We ran Stillinger-Weber (force field) on CdSe (space group R3m) (remark: without LO-TO splitting) and found that its maximum zone-center phonon frequency (no LO-TO splitting) is 260 1/cm.
When ordered HfSn0.5Si0.5O4 (space group No. 35) is calculated with PET-OMat-S (machine-learned potential) (remark: without LO-TO splitting), the maximum zone-center phonon frequency (no LO-TO splitting) is 787 1/cm.
When full-Heusler Co2FeAl (-3% (001) biaxial strain, out-of-plane dimension fixed) is calculated with HSE06 hybrid DFT (remark: without LO-TO splitting), the maximum zone-center phonon frequency (no LO-TO splitting) is 386 1/cm.
We ran DFT (PBEsol) on In3Ga2N4As (space group No. 160) (+1.5% uniaxial deformation along [0001]) (remark: without LO-TO splitting) and found that its maximum zone-center phonon frequency (no LO-TO splitting) is 628 1/cm.
We ran DFT (PBEsol) on Na2MgZrS4 (space group No. 10) (remark: without LO-TO splitting) and found that its maximum zone-center phonon frequency (no LO-TO splitting) is 328 1/cm.
When Zr3V2NbN6 (space group No. 156) is calculated with DFT (PBEsol) (remark: without LO-TO splitting), the maximum zone-center phonon frequency (no LO-TO splitting) is 571 1/cm.
We ran DFT (PBEsol) on Ta3Pb (space group No. 123) (remark: without LO-TO splitting) and found that its maximum zone-center phonon frequency (no LO-TO splitting) is 184 1/cm.
We ran DFT (PBEsol) on HfGaGe (space group No. 74) (remark: without LO-TO splitting) and found that its maximum zone-center phonon frequency (no LO-TO splitting) is 316 1/cm.
When CaZn2O3 (space group No. 71) is calculated with rigid-ion Morse (force field) (remark: without LO-TO splitting), the maximum zone-center phonon frequency (no LO-TO splitting) is 698 1/cm.
We ran rVV10 on Y2H2SeS3 (space group No. 6) (-0.75% uniaxial deformation along [010]) (remark: without LO-TO splitting) and found that its maximum zone-center phonon frequency (no LO-TO splitting) is 2533 1/cm.
We ran HSE06 hybrid DFT on Zr5Hg (space group No. 123) (cell parameters taken from Zr5Zn) (remark: without LO-TO splitting) and found that its maximum zone-center phonon frequency (no LO-TO splitting) is 207 1/cm.
We ran r2SCAN meta-GGA on MgPb3Sn2Se6 (space group P3m1) (+1.8% shear strain between [11-20] and [1-100]) (remark: without LO-TO splitting) and found that its maximum zone-center phonon frequency (no LO-TO splitting) is 236 1/cm.
We ran DFT (PBEsol) on Cs2MgH4 (space group No. 139) (-0.8% uniaxial deformation along [100]) (remark: doubtful: the cell may not be fully relaxed; without LO-TO splitting) and found that its maximum zone-center phonon frequency (no LO-TO splitting) is 1026 1/cm.
When InGa3P4 (space group P3m1) (-3.6% biaxial strain in the (10-10) plane) is calculated with r2SCAN+D3(BJ) (remark: without LO-TO splitting), the maximum zone-center phonon frequency (no LO-TO splitting) is 419 1/cm.
We ran PET-OMAD-S (machine-learned potential) on rhombohedral barium bismuthate ([1-100]–[0001] shear strain: +2.25%) (remark: doubtful: the cells may differ in a second way, such as a distortion that only some of them made, so their differences needn't come from the stated change; without LO-TO splitting) and found that its maximum zone-center phonon frequency (no LO-TO splitting) is 489 1/cm. Experiment gives unstrained BaBiO3 (breathing-distorted perovskite, C2/m) a highest zone-centre phonon of 565 cm⁻¹ (Raman scattering).
We ran r2SCAN meta-GGA on ordered Sc0.25In0.5Ga0.25N (space group No. 12) ((010) in-plane biaxial strain of +3%) (remark: without LO-TO splitting) and found that its maximum zone-center phonon frequency (no LO-TO splitting) is 587 1/cm.